DFT results

Rb2KMgCl5 (P4/mmm, #123); r2SCAN+rVV10; calculated smallest direct gap 5.60 eV
stannite CuZn2GaS4; DFT (r2SCAN); enthalpy of formation -0.8 eV per atom
HgO (Cmcm, #63); r2SCAN+rVV10; enthalpy of formation -0.4 eV per atom; vs lab value: HgO (red, Pnma): formation enthalpy = -90.79 kJ/mol, or -0.4705 eV/atom (single crystal, 298.15 K)
LiLa2BiI6 (Cm); r2SCAN+D4; net magnetic moment μ 0.0 Bohr magnetons per atom
Cs5S2Cl (P2_12_12_1, #19); hybrid DFT (HSE06); calculated smallest direct gap 3.13 eV
NiCl2 (Fd-3m, #227); DFT (PBE); maximum on-site magnetic moment 1.48 Bohr magnetons; μ_0M_s 0.38 T; energy change from FM to the most stable non-FM ordering 5 meV per magnetic atom; vs lab value: NiCl2 (R-3m): ordered moment = 2.11 μB (for Ni)
CsIn4I5 (R-3m, #166); hybrid DFT (HSE06); calculated VBM–CBM gap 1.8 eV
SrMg2Sb2 (P-3m1); DFT (r2SCAN); mass density 4.15 g/cc; E_coh per atom 3.00 eV per atom; vs lab value: density = 4.2 g/cm³ (Al2CaSi2 type, X-ray density)